First-principles data

Ba2ScO3Br (P4/nmm) by r²SCAN -> ab-plane effective electron mass 0.56 m0, me*[001] 3.4 m0
MgZn2Ga8 (C2/m) by r²SCAN -> reflectivity at 450 nm 89 %, reflectivity at 550 nm 89 %, reflectivity at 633 nm 88 %, reflectivity at 650 nm 88 %
RbPb2LaCl8 (Pmmm) by r²SCAN+rVV10 -> shortest Pb–Cl distance 2.84 Å, shortest La–Cl distance 2.89 Å, shortest Rb–Cl distance 3.15 Å
YZr2Ru3 (P4/mmm) by r²SCAN -> optical absorption per unit volume of a small spherical particle in water between 400 and 700 nm 12 μm²/μm³, optical absorption per unit volume of a small spherical particle in water between 700 and 1350 nm 5.1 μm²/μm³
C2H5NaO6P2Zn (P21/c) by r²SCAN+rVV10 -> cell volume per atom 10.5 Å³/atom [lab value: volume 10.84 Å³/atom (293 K, diffraction)]
Mg2FeTaO6 (P21/m) by r²SCAN+U -> largest spin magnetic moment in an atom-centered sphere 4.01 μB, energy of the most stable non-altermagnetic spin configuration with respect to the most stable altermagnetic one -9.4 meV per magnetic atom
Os3AlSi2 (P4/mmm) by r²SCAN -> ħω_p (intraband, unscreened) 6.61 eV, lowest principal unscreened plasma frequency 6.36 eV, lowest plasmon energy 1.79 eV, width of the transparency window above the plasmon 0.00 eV, solar absorptance at zero transmittance 43 %, daylight transmittance of a 10 nm film 60 %
C6H11BrO2 (P21/c) by r²SCAN+rVV10 -> shortest H–O distance 1.01 Å, shortest C–H distance 1.09 Å, shortest C–O distance 1.23 Å, shortest C–Br distance 1.98 Å
SrIr3B2 (P6/mmm) by r²SCAN -> plasma frequency ωp 4.00 eV, rms electron group velocity at EF 7.10 ×10⁵ m/s, resistivity–mean free path product (ρλ) 22.8 ×10⁻¹⁶ Ω m², minimum plasma frequency 3.86 eV, Drude plasma energy (maximum over directions) 4.08 eV, product of resistivity and electron mean free path along the most favourable axis 22.3 ×10⁻¹⁶ Ω m²
SrCo3(CO3)4 (R3) by r²SCAN+U shifted to the HSE06 gap -> E_onset (direct absorption, α = 1/μm) 4.75 eV, calculated energy difference ΔE (absorption onset minus band gap) 0.08 eV, E_onset (direct absorption, α = 10/μm) 5.90 eV, direct contribution to the absorption coefficient at 589 nm 0.00 per μm, ideal solar conversion efficiency of a 0.5 micron thick PV cell without phonon-assisted absorption 0.0 %
ScHf5N6 (C2/m) by r²SCAN -> reflectivity at 450 nm 83 %, reflectivity at 550 nm 94 %, reflectivity at 633 nm 95 %, reflectivity at 650 nm 95 %
Mn4FeNi15 (P4/mmm) by r²SCAN -> worst-axis ρ0λ 12.1 ×10⁻¹⁶ Ω m², current spin polarization 62 %